Simulation summary

| Compound | Space group | Case | Theory | Result | lab value |
|---|---|---|---|---|---|
| Ga3CuPd2Zr3 | P-62m | - | r2SCAN, from the elastic constants | polycrystalline longitudinal sound velocity 4.98 km s⁻¹; polycrystalline transverse sound velocity 2.35 km s⁻¹; Debye temperature θD calculated from elastic constants 316 K | - |
| U4Se3S5 | Pm | - | r²SCAN | E_f -1.74 eV per atom | - |
| hexagonal chromium monohydride | - | spin-restricted | r²SCAN | cell volume per atom 6.6 Å3/atom | - |
| Mn2O4H | P2/m | - | r2SCAN+U | mass density 4.69 g/cm³ | - |
| beta-ZrSi | Cmcm | - | GGA-PBE | cell volume per atom 17.7 Å3/atom | volume = 17.49 Å³/atom (diffraction) |
| InGeAsSe | P-3m1 | - | HSE | calculated VBM–CBM gap 0.77 eV | - |
| CaMnNi4As4 | I-4m2 | - | r2SCAN+rVV10 | cell volume per atom 16.6 Å3/atom | - |
| BeRe2Er2Si3 | Cmcm | - | r²SCAN | mass density 10.20 g/cm³; energy above the convex hull of competing phases 416 meV per atom; Fermi-level density of states 0.32 per eV per atom | - |
| Cs3PdH5 | P4/mbm | - | r²SCAN | E_f -0.33 eV per atom | - |
| Li2PtH2 | Immm | - | r²SCAN | E_f -0.55 eV per atom | - |
| Fe3Ti3Si2B | P-62m | - | r²SCAN | largest local moment 1.75 Bohr magnetons; Js 0.00 T; abs((N_↑ − N_↓)/(N_↑ + N_↓)) at EF 0.0 %; energy change from FM to the most stable non-FM ordering -124 meV per magnetic atom | - |
| VFe2S4 | Pc | - | r2SCAN+rVV10 | largest altermagnetic band splitting 0.26 eV; mean altermagnetic spin-splitting energy ⟨ΔE⟩ 0.039 eV; altermagnetic (AM) stabilisation energy ΔE = min(E_non-AM) − min(EAM) 14.3 meV per magnetic atom | - |
| CdBaSb2 | I4/mmm | - | r²SCAN | cell volume per atom 32.5 Å3/atom | - |
| SnCs3F5 | Pm | - | r²SCAN | calculated VBM–CBM gap 3.75 eV | - |
| SnPbF6 | R-3 | - | GGA-PBE | magnetic moment per atom 0.00 μB/atom | - |
| K2MgZrS4 | P2/m | - | r2SCAN+rVV10 | E_f -1.73 eV per atom | - |
| matlockite-type barium fluorochloride | P4/nmm | - | r2SCAN+rVV10 | calculated VBM–CBM gap 5.86 eV | - |
| CrPbS2Cl | Pnma | - | GGA-PBE | magnetic moment per atom 0.60 μB/atom | - |
| YLaGe3 | Cmme | - | r²SCAN | magnetic moment per atom 0.00 μB/atom | - |
| Cr2Be3Si | Cmcm | - | r²SCAN | largest local moment 2.09 Bohr magnetons; Js 0.00 T; abs((N_↑ − N_↓)/(N_↑ + N_↓)) at EF 0.0 %; energy change from FM to the most stable non-FM ordering -122 meV per magnetic atom | - |
| CsCu2GaSe3 | Ama2 | - | r2SCAN+rVV10 | E_f -0.66 eV per atom | - |
| SnNi3 | Pmmn | - | GGA-PBE | magnetic moment per atom 0.00 μB/atom | - |
| BaCo2O4 | P21/m | - | r2SCAN+U | mass density 6.14 g/cm³ | - |
| Pt8Mg3Li5 | Pm-3m | - | r²SCAN | magnetic moment per atom 0.00 μB/atom | - |
| BiLaS3 | Pnma | - | DD-r2SCANH with spin-orbit coupling | Eg^dir − Eg (DD-r2SCANH) 0.06 eV | - |
| HfUN2 | R-3m | - | r²SCAN | cell volume per atom 13.1 Å3/atom | - |
| LiGeBO3 | P-1 | - | HSE | E_f -2.05 eV per atom | - |
| Os2TaHf | Fm-3m | - | GGA-PBE | E_f -0.42 eV per atom | - |
| Pd3Mn2As | P-3m1 | - | r²SCAN | cell volume per atom 15.2 Å3/atom | - |
| FeReB | Pnma | - | GGA-PBE | cell volume per atom 10.0 Å3/atom | - |
| Fe2Cs2O3Se | R-3c | - | r²SCAN | E_f -1.57 eV per atom | - |
| Eu2C6SF | P3m1 | - | r²SCAN | B0 103 GPa | - |